Computed values

HSE06 gives SrCl2 (space group Pnma) a theoretical minimum direct band gap of 6.80 eV. In the lab, SrCl2 (Fm-3m) shows a band gap of 7.5 eV (Cl K and L2). r2SCAN+rVV10 gives Tl3TaSe4 (space group I-43m) a density of 7.55 g/cm3, a decomposition energy (negative if stable) of -40 meV/atom and an E_coh per atom of 3.95 eV per atom.